Computed values

Compound  Space group  System  Theory  Volume [Å³ per atom]  experiment
half-Heusler TiPtGe  F-43m  ε_[110] = -0.75%, uniaxial  PBEsol  17.2  -
Sr3AsIBr2  P4/mmm  -  r2SCAN  36.7  -
Si₅Ge₃Sn₂  R3m  at p = 4 GPa  LDA  22.2  -
Ag₂In₂Se₃S  Pm  -  PET-OMat-S (machine-learned potential)  28.3  -
BaSb  P-6m2  -  PET-OMAD-S (machine-learned potential)  41.4  -
Bi₂O₂Te (bismuth oxytelluride)  I4/mmm  under biaxial strain of -0.8% in the (001) plane  TPSS  20.2  -
chalcopyrite magnesium silicon nitride  -  ε_[110] = +3%, uniaxial  r2SCAN  10.6  -
InSn  P4/mmm  -  LDA  25.5  -
BaZnGe  P6₃/mmc  -  BEEF-vdW  28.7  volume = 27.68 Å³/atom (diffraction)
Ba₄SrAu₂S₄O₄  Immm  -  MACE-MPA-0 (machine-learned potential)  23.4  -
Al₂PAs  P-4m2  at p = 1 GPa  MS1  21.6  -
Nb₃WO₆  R3  -  HSE06  11.1  -
TaNb₃AsP₃  Cm  -  HSE06  16.0  -
Ti₄GaB₂S  P-6m2  -  PBEsol  13.6  -
LiTaOsGe  F-43m  -  SCAN  13.9  -
IrCo₇  Fm-3m  -  HSE06  12.2  -